Computed values

With r²SCAN+rVV10, we obtain for PdIn16Ge16Te47 (Cm) an atomic volume of 31.6 Å³/atom.
Experiment gives TlGeS2 (Pnma) a volume of 25.56 Å³/atom (diffraction). Calculations on TlGeS2 (Pnma, orthorhombic) with DFT-r2SCAN yield an atomic volume of 26.7 Å³/atom.
With DFT-r2SCAN, we obtain for the (101) surface of HoNi4In6 (I-42m, tetragonal) (spin polarization neglected) a γ_surf of 1.34 J m-2.
Experiment gives Zr2Ir (I4/mcm) a band gap of 0 eV (a metal, no gap). Calculations on Zr2Ir (I4/mcm, tetragonal) with DFT (LDA) yield a calculated band gap E_g of 0.00 eV.